DFT results

| crystal | symmetry | system | functional | remark | theoretical minimum direct band gap [eV] | expt. |
|---|---|---|---|---|---|---|
| hexagonal cadmium telluride | - | - | HSE06@PBE | - | 1.290 | CdTe (P63mc): band gap 1.47 eV (film, UV-Vis absorption) |
| Al6As5P | Cm | (010) surface, 6.0 Å film | r2SCAN meta-GGA | - | 0.723 | - |
| LaLuO3 | P21/m | - | DFT (PBE) | - | 4.184 | LaLuO3 (Pnma): optical gap 5.6 eV (at an unstated temperature, on a single crystal) |
| Cd3SSeTe | P3m1 | (11-20) surface plane, 6.5 Å film | DFT (PBE) | - | 1.573 | - |
| K4ZnP2 | R-3m | - | DFT (PBE) | - | 1.016 | - |
| Na4MgTe2Cl2 | I4/mmm | (100) surface plane, 11.8 Å film | HSEsol | - | 2.598 | - |
| GeSb2Se4 | R3m | - | HSE06 hybrid DFT | doubtful: the step to a band edge, which was taken from another method's bands, may not hold here | 0.289 | - |
| orthorhombic tridymite (silica) | C222_1 | (110) surface plane, 4.4 Å film | HSE06 hybrid DFT | - | 7.270 | bulk SiO2 (P42/mnm): optical gap 8.75 eV (single crystal, 290 K, optical absorption threshold) |
| gallium selenide (GaSe) | P-6m2 | 2D form, 2 layers | PBE0@PBE | - | 2.919 | bulk GaSe (2H epsilon layered hexagonal, P-6m2): smallest direct gap 2.02 eV (300 K, optical absorption) |
| wurtzite gallium arsenide | - | - | HSE06 hybrid DFT | - | 1.282 | GaAs (F-43m): band gap 1.43 eV (bulk) |
| α-aluminum oxide | R-3c | (0001) surface plane, 6.5 Å film | DFT (PBEsol) | - | 5.135 | bulk Al2O3 (α, R-3c): band gap 8.8 eV (300 K) |
| ordered Si0.5Ge0.25Sn0.25 | P3m1 | (11-20) surface plane, 4.0 Å film, hydrogen-capped | DFT (PBEsol) | - | 2.659 | - |
| boron nitride (BN) | P-6m2 | - | DFT-LDA | - | 4.304 | BN (hexagonal (h-BN), P63/mmc): smallest direct gap 6.4 eV (film, 300 K, photocurrent spectroscopy) |
| CdI2-type platinum diselenide | - | 2D form, 2 layers | DFT (PBE) | - | 0.790 | - |
| wurtzite AlN | P63mc | (10-10) surface, 5.4 Å film | HSE06@PBE | - | 3.856 | bulk AlN (2H, P63mc): band gap 6.2 eV (direct) |
| LaTeF | P4/nmm | (100) surface, 10.6 Å film | r2SCAN+rVV10 | - | 1.571 | - |
| ordered Mg0.5Zn0.5Se | R3m | (11-20) surface plane, 4.1 Å film | PBE0@PBE | - | 4.426 | - |
| GeBi2Se2Te2 | R3m | 2D form, 1 layer | HSEsol | - | 1.317 | - |
| ordered HgSe0.2Te0.8 | Cm | (010) surface plane, 9.1 Å film | PBE+D3(BJ) | - | 0.748 | - |
| zinc-blende Sn0.5Ge0.5 | - | (110) surface plane, 4.3 Å film, hydrogen-capped | r2SCAN meta-GGA | - | 2.174 | - |
| hafnium silicate (HfSiO4) | Cmmm | (010) surface plane, 13.1 Å film | DFT (PBEsol) | - | 1.699 | - |
| TiGeO4 | Cmmm | (010) surface plane, 16.1 Å film | PBE0 | - | 3.419 | - |
| LaAgF4 | R-3m | - | HSE06@PBE | - | 4.465 | - |
| ordered Ge0.5Si0.5O2 | C222_1 | (110) surface plane, 15.0 Å film | PBE0@PBE | - | 6.995 | - |
| PbCa2F6 | P-3m1 | - | DFT (PBEsol) | - | 4.929 | - |
| ZrSn2S3Se3 | Cm | 2D form, 1 layer | PBE0@PBE | - | 2.378 | - |
| tin dioxide (SnO2) | P3_121 | (0001) surface plane, 10.4 Å film | HSE06@PBE | - | 3.335 | bulk SnO2 (P42/mnm): band gap 3.6 eV (300 K, optical) |
| vacancy-ordered double perovskite cesium hexachloroplumbate(IV) | - | - | PBE0@PBE | - | 3.276 | - |
| Cs5RbCl6 | P-3m1 | (10-10) surface plane, 8.4 Å film | HSE06@PBE | - | 4.729 | - |
| ordered GaSe0.5S0.5 | R3m | 2D form, 3 layers | PBE0@PBE | - | 2.786 | - |
| ZrSiO4 | I41/amd | (110) surface, 7.0 Å film | HSE06@PBE | - | 6.341 | - |
| tantala (Ta2O5) | Pmmn | (100) surface plane, 9.7 Å film | revPBE | - | 2.186 | bulk Ta2O5 (Amm2): band gap 4.0 eV (powder, diffuse reflectance) |